{"compound": "LaNi5Al2", "space_group": "I4/mmm", "method": "PBEsol", "volume per atom [Å^3/atom]": 13.3}
{"compound": "W2SnS4Se2", "space_group": "P3m1", "method": "r2SCAN+rVV10", "volume per atom [Å^3/atom]": 20.4}
{"compound": "ScAl4As5", "space_group": "I-4", "method": "SevenNet-l3i5 (machine-learned potential)", "volume per atom [Å^3/atom]": 24.6}
{"compound": "sphalerite ZnSe", "system": "+1.5% uniaxial strain parallel to [111]", "method": "PBEsol", "volume per atom [Å^3/atom]": 22.6, "lab value": "unstrained ZnSe (F-43m): volume 22.76 Å³/atom (diffraction)"}
{"compound": "chalcopyrite ZnSnN2", "space_group": "I-42d", "system": "-1% uniaxial strain parallel to [001]", "method": "PBEsol", "volume per atom [Å^3/atom]": 13.4}
{"compound": "R-Nb2O5", "system": "+1% uniaxial strain parallel to [010]", "method": "PBEsol", "volume per atom [Å^3/atom]": 14.0, "lab value": "unstrained Nb2O5 (C2/m): volume 14.64 Å³/atom (diffraction)"}
{"compound": "ScPd2Si2", "space_group": "I4/mmm", "method": "SevenNet-l3i5 (machine-learned potential)", "volume per atom [Å^3/atom]": 16.4}
{"compound": "CsTlSnCl5Br", "space_group": "Imm2", "method": "r2SCANh", "volume per atom [Å^3/atom]": 30.7}
{"compound": "NbRuZn", "space_group": "P6_3/mmc", "method": "HISS+SOC", "volume per atom [Å^3/atom]": 14.8}
{"compound": "3R-MoS2", "system": "-1.5% uniaxial strain parallel to [11-20]", "method": "LDA", "volume per atom [Å^3/atom]": 16.8, "lab value": "unstrained MoS2 (R3m): volume 17.61 Å³/atom (diffraction)"}
{"compound": "W2GaC", "space_group": "P63/mmc", "system": "at 1.5 GPa", "method": "HSE06", "volume per atom [Å^3/atom]": 13.1}
{"compound": "MgTi2Ir3", "space_group": "P4/mmm", "method": "BEEF-vdW", "volume per atom [Å^3/atom]": 15.4}
{"compound": "Zn6SeSTe4", "space_group": "I222", "system": "under biaxial strain of -1.6% in the (010) plane", "method": "HSE06", "volume per atom [Å^3/atom]": 23.4}
{"compound": "ordered Al0.25Ga0.75Se", "space_group": "C2", "method": "SevenNet-0 (machine-learned potential)", "volume per atom [Å^3/atom]": 24.6}
{"compound": "zinc-blende AlP", "method": "PET-OMAD-S (machine-learned potential)", "volume per atom [Å^3/atom]": 20.5}
{"compound": "Li2GeMoN4", "space_group": "I-4", "system": "under biaxial strain of +1% in the (001) plane", "method": "r2SCAN", "volume per atom [Å^3/atom]": 12.0}
{"compound": "TiTaNb", "space_group": "I4mm", "method": "PET-OMat-S (machine-learned potential)", "volume per atom [Å^3/atom]": 17.9}
{"compound": "RbGaGe", "space_group": "P6_3/mmc", "method": "HSE06", "volume per atom [Å^3/atom]": 30.6}
{"compound": "TaRuNiCu", "space_group": "Pmmm", "method": "PET-OMat-S (machine-learned potential)", "volume per atom [Å^3/atom]": 13.5}
{"compound": "Ga3BP4", "space_group": "R3m", "system": "-2% uniaxial strain parallel to [0001]", "method": "BEEF-vdW", "volume per atom [Å^3/atom]": 18.4}
{"compound": "Mg2B", "space_group": "P-3m1", "method": "SevenNet-0 (machine-learned potential)", "volume per atom [Å^3/atom]": 16.3}
{"compound": "ordered TaGe0.75Sn0.25", "space_group": "Pm", "method": "r2SCAN", "volume per atom [Å^3/atom]": 19.0}
{"compound": "Cu5Ag", "space_group": "P-6m2", "method": "HISS", "volume per atom [Å^3/atom]": 13.1}
{"compound": "WPdNi2Ge2", "space_group": "P4mm", "method": "HSE06", "volume per atom [Å^3/atom]": 13.5}